First-principles data

6H-CdI2 in P3m1
functional: PBE+D3(BJ)
formation enthalpy: -0.86 eV per atom
lab value: CdI2 (phase not stated): formation enthalpy -48.6 kcal/mol (298 K)

Fe4SeTe3 in P4mm, -4.5% uniaxial strain along [100], other dimensions held
functional: PBE+D3(BJ)
calculated bandgap energy: 0.00 eV

W3N8 in Cmmm, +1% biaxial strain in the (100) plane, other dimensions held
functional: rev-vdW-DF2
average DOS within approximately ±0.4 eV of the Fermi level: 0.762 states/eV per atom

In3GaSb4 in P-43m
functional: LDA
B0: 48 GPa

MgZn2-type HfFe2
functional: PBEsol
calculated bandgap energy: 0.00 eV

Be2C in Fm-3m, +3% uniaxial strain along [110]
functional: PBEsol
calculated bandgap energy: 0.84 eV

WMoSe4 in Pmma, under biaxial strain of +2% in the (100) plane
functional: PBE+D3(BJ)
calculated Eg^dir: 1.169 eV
lab value: unstrained WMoSe4 (alloy, P63/mmc): smallest direct gap 1.56 eV (optical absorption at room temperature)

tantalum diarsenide (TaAs2) in C2/m
functional: PET-OMat-S (machine-learned potential)
formation enthalpy: -0.41 eV per atom

SnSSe in C2/m
functional: PET-OMat-S+D3(BJ) (machine-learned potential)
volume per atom: 24.4 A^3/atom

Dy2Fe14Al3 in R-3m
functional: PBE
formation enthalpy: -0.11 eV per atom

Ge3Si3N8 in Cc, under biaxial strain of +2% in the (001) plane
functional: CHGNet 0.3.0 (machine-learned potential)
volume per atom: 12.0 A^3/atom

PbZrO3 in I4/m, on the lattice of PbTiO3
functional: mBJ
average electron effective mass: 0.41 m₀

CsSnBrI2 perovskite in P4/mmm
functional: r²SCAN
calculated Eg^dir: 0.452 eV
lab value: CsSnBrI2 (alloy, Pm-3m): band gap 1.41 eV (film, 295 K, diffuse reflectance)

TaNb2C3 in C2/m, C2/m-ordered, unlike-pair fraction 50%
functional: SevenNet-0 (machine-learned potential)
E_rel (reference: C2/m ordering, 44% unlike pairs): 0.423 meV/atom

FeZnPBr in Pm
functional: PBE
lattice parameter along the a axis: 6.915 angstrom
lattice parameter b: 3.448 angstrom
length of lattice vector c: 7.137 angstrom
ρ: 5.142 g/cm^3
mean NN distance: 2.444 angstrom
lattice parameter β (conventional cell): 118.2 degrees

NbMo3S8 in P-6m2, under biaxial strain of +1.5% in the (0001) plane
functional: GFN1-xTB (tight binding)
remark: doubtful: it relaxed to a cell whose proportions differ from the given one's by over 8%
volume per atom: 17.8 A^3/atom

SnGe in P6_3/mmc
functional: PBEsol
remark: doubtful: it relaxed to a cell whose proportions differ from the given one's by over 8%
speed of sound (longitudinal, polycrystalline): 3.615 km/s
S-wave velocity of the polycrystalline material: 1.702 km/s
elastic-constant Debye temperature TD: 199.4 K

HfSnTe4 in I-4, under biaxial strain of -1.2% in the (001) plane
functional: PBE
remark: doubtful: the gap is so narrow that the bands may be inverted
hole effective mass (harmonic mean over directions): 0.478 m₀

MnNiP in Pnma
functional: LDA
average DOS within approximately ±0.4 eV of the Fermi level: 0.681 states/eV per atom
spin polarization near EF: -44.35 %
maximum spin magnetic moment on a single atom: 1.907 μ_B

InGaAl4N6 in P3m1, under biaxial strain of +0.8% in the (11-20) plane
functional: PBEsol
lattice parameter along the a axis: 3.201 angstrom
length of lattice vector c: 15.69 angstrom
ρ: 4.522 g/cm^3
mean NN distance: 1.922 angstrom
minimum first-shell coordination distance d_min of Al: 1.883 angstrom
maximum first-shell bond length around aluminum: 1.938 angstrom

PCl3 in R-3, at 1 GPa
functional: rev-vdW-DF2
average electron effective mass: 1.71 m₀

indium(III) phosphide (InP) in R-3m
functional: PBEsol
E − EZB: 100.4 meV/atom

BiInS3, 2D form
functional: GLLB-SC
calculated bandgap energy: 3.06 eV

H2TaNbSe6 in Fm-3m, pressurized to 4 GPa
functional: PBEsol
average DOS within approximately ±0.2 eV of the Fermi level: 0.876 states/eV per atom

MoTiSe3Te in P2_1/m, +1% strain applied along the [100] axis
functional: LDA
volume per atom: 21.1 A^3/atom

Si7C6Ge in Imm2, -0.8% strain applied along the [001] axis
functional: LDA
average DOS within approximately ±0.4 eV of the Fermi level: 0.069 states/eV per atom

wurtzite CdTe in P63mc
functional: r²SCAN+rVV10
volume per atom: 34.7 A^3/atom
lab value: CdTe (F-43m): volume 34.01 Å³/atom (diffraction)

AgZn in P4/mmm, started as Cmmm
functional: MACE-MPA-0 (machine-learned potential)
total-energy difference E − E_P4/mmm: 0.00 meV/atom

BiCuSeO in P4/nmm, under biaxial strain of -3% in the (110) plane
functional: PBEsol
remark: doubtful: the gap is so narrow that the bands may be inverted
average electron effective mass: 0.16 m₀

Ga3Al2P5 in R3m, on the lattice of Ga3Al2As5
functional: PBE
mean NN distance: 2.484 angstrom
average of the 4 shortest interatomic distances from the P site: 2.486 angstrom

ZnSnS2 in P-6m2
functional: HSE03
calculated Eg^dir: 0.934 eV

Cd2TeSe in P-4m2, under biaxial strain of -1.5% in the (001) plane
functional: PBE
volume per atom: 32.3 A^3/atom